Calculated properties

IrNiCuAl [F-43m]; MACE-MPA-0 (machine-learned potential); atomic volume 12.7 Å³/atom
trigonal Bi₂Mg₂Ca [P3̄m1, trigonal], under an applied pressure of 0.5 GPa; r2SCAN meta-GGA; atomic volume 29.7 Å³/atom; vs expt.: Bi2Mg2Ca (P-3m1) at ambient pressure: volume = 29.57 Å³/atom (173 K, diffraction)
V3WAl2C2 [P3m1]; MS-PBEl; atomic volume 12.3 Å³/atom
orthorhombic NiTiGe [Pnma, orthorhombic], +1.5% biaxial strain parallel to (001); AM05; atomic volume 13.8 Å³/atom
cubic TiMnF₆ [Fm3̄m, cubic], under uniaxial strain of -2% in the [111] direction; MACE-MPA-0 (machine-learned potential); atomic volume 16.3 Å³/atom
orthorhombic GeAsSe [Pnna, orthorhombic], +1.5% biaxial strain parallel to (001); r²SCAN+D3(BJ); atomic volume 26.1 Å³/atom; vs expt.: unstrained GeAsSe (Pnna): volume = 24.94 Å³/atom (diffraction)
monoclinic AlPbAgTe₃ [Cm, monoclinic]; PET-OMat-S+D3(BJ) (machine-learned potential); atomic volume 33.7 Å³/atom
tetragonal Bi₄SnAl₂Zn [I4̄2m, tetragonal]; DFT (PBEsol); atomic volume 33.1 Å³/atom
trigonal SnAuSb [P3m1, trigonal], under an applied pressure of 6 GPa; MS-PBEl; atomic volume 22.9 Å³/atom
monoclinic CaSrGe₂Se₄ [P2/m, monoclinic]; r2SCAN meta-GGA; atomic volume 25.7 Å³/atom
tetragonal AuCuLa₁₀ [I4/mmm, tetragonal]; r2SCAN meta-GGA; atomic volume 32.9 Å³/atom
PbSiGe2 [C2/m], +1% uniaxial strain along [010]; r2SCAN meta-GGA; atomic volume 26.2 Å³/atom